Simulation summary

PBE run on D0a NbNi3, (100)-oriented surface, d_slab = 8.5 Å finished: D(E) averaged from about 0.2 eV below to about 0.2 eV above E_F = 0.745 states/eV per atom
LDA run on 2H-NbS2 (P63/mmc), sheet, 1 layer finished: D(E) averaged from about 0.2 eV below to about 0.2 eV above E_F = 0.854 states/eV per atom
r²SCAN+SOC run on SrPtZnGa (#160) finished: D(E) averaged from about 0.2 eV below to about 0.2 eV above E_F = 0.409 states/eV per atom, ⟨v_F⟩ = 6.467 10⁵ m/s
PBE run on AgCu2AuSn2 (#107) finished: D(E) averaged from about 0.2 eV below to about 0.2 eV above E_F = 0.337 states/eV per atom
PBEsol run on Fe3Sn (#225) finished: D(E) averaged from about 0.2 eV below to about 0.2 eV above E_F = 0.853 states/eV per atom, ⟨v_F⟩ = 3.306 10⁵ m/s, spin polarisation in the vicinity of the Fermi level = -34.06 %, maximum local spin moment = 2.555 μB; vs observed: Fe3Sn (P63/mmc): ordered moment = 2.27 μB (single crystal, for Fe, 2 K, SQUID saturation magnetisation per Fe)
rev-vdW-DF2 run on WGeSi (#107), (110)-oriented surface, d_slab = 6.9 Å finished: D(E) averaged from about 0.2 eV below to about 0.2 eV above E_F = 0.676 states/eV per atom
PBEsol run on CsCl-type iron monoaluminide, (110)-oriented surface, d_slab = 8.3 Å finished: D(E) averaged from about 0.2 eV below to about 0.2 eV above E_F = 0.938 states/eV per atom, spin polarisation in the vicinity of the Fermi level = -58.76 %, maximum local spin moment = 1.948 μB
PBE+D3(BJ) run on InAlTe3 (#148) (remark: doubtful) finished: D(E) averaged from about 0.2 eV below to about 0.2 eV above E_F = 0.022 states/eV per atom
WC run on TiGa3 (#221) finished: D(E) averaged from about 0.2 eV below to about 0.2 eV above E_F = 0.554 states/eV per atom, ⟨v_F⟩ = 5.723 10⁵ m/s
WC run on HfCoNiSi2 (#12), (010)-oriented surface, d_slab = 7.4 Å finished: D(E) averaged from about 0.2 eV below to about 0.2 eV above E_F = 0.999 states/eV per atom
PBEsol run on MnGe (P213), (001) surface, 7.0 Å film (remark: doubtful) finished: D(E) averaged from about 0.2 eV below to about 0.2 eV above E_F = 0.753 states/eV per atom
PBEsol run on CoNi2Cu3 (#47), (110)-oriented surface, d_slab = 8.2 Å finished: D(E) averaged from about 0.2 eV below to about 0.2 eV above E_F = 0.931 states/eV per atom, spin polarisation in the vicinity of the Fermi level = -60.56 %, maximum local spin moment = 1.807 μB
PBE+D3(BJ) run on TaWS4 (#51), two-dimensional crystal, 4L finished: D(E) averaged from about 0.2 eV below to about 0.2 eV above E_F = 0.436 states/eV per atom
PBE run on 1T-VTe2 (P-3m1), sheet, 1 layer finished: D(E) averaged from about 0.2 eV below to about 0.2 eV above E_F = 0.613 states/eV per atom, spin polarisation in the vicinity of the Fermi level = -16.79 %, maximum local spin moment = 0.716 μB
PBEsol run on titanium, film, in (001) orientation,, ca. 12 Å thick finished: D(E) averaged from about 0.2 eV below to about 0.2 eV above E_F = 2.135 states/eV per atom
PBEsol run on Ti2W3 (#12) finished: D(E) averaged from about 0.2 eV below to about 0.2 eV above E_F = 1.102 states/eV per atom
revPBE run on TaTiC2 (#123), (110)-oriented surface, d_slab = 8.8 Å finished: D(E) averaged from about 0.2 eV below to about 0.2 eV above E_F = 0.242 states/eV per atom
revPBE run on LaAu3, (0001) film, about 7 Å thick finished: D(E) averaged from about 0.2 eV below to about 0.2 eV above E_F = 0.351 states/eV per atom
PBE+D3(BJ) run on SrCu2Ga (#166) finished: D(E) averaged from about 0.2 eV below to about 0.2 eV above E_F = 0.474 states/eV per atom, ⟨v_F⟩ = 6.318 10⁵ m/s
r²SCAN+D4 run on Bi3Se4 (#166) finished: D(E) averaged from about 0.2 eV below to about 0.2 eV above E_F = 0.371 states/eV per atom
PBEsol run on AuCuSn2, film, in (10-10) orientation,, ca. 7 Å thick (remark: doubtful) finished: D(E) averaged from about 0.2 eV below to about 0.2 eV above E_F = 0.531 states/eV per atom
PBE run on L21 TiCo2Mn finished: D(E) averaged from about 0.2 eV below to about 0.2 eV above E_F = 0.472 states/eV per atom, ⟨v_F⟩ = 3.081 10⁵ m/s, spin polarisation in the vicinity of the Fermi level = 64.24 %, maximum local spin moment = 3.120 μB
r2SCAN run on rocksalt vanadium carbide (#225) finished: D(E) averaged from about 0.2 eV below to about 0.2 eV above E_F = 0.542 states/eV per atom, ⟨v_F⟩ = 4.873 10⁵ m/s
r2SCAN run on Cu3Au-type PtNi3 finished: D(E) averaged from about 0.2 eV below to about 0.2 eV above E_F = 1.247 states/eV per atom, spin polarisation in the vicinity of the Fermi level = -75.48 %, maximum local spin moment = 0.930 μB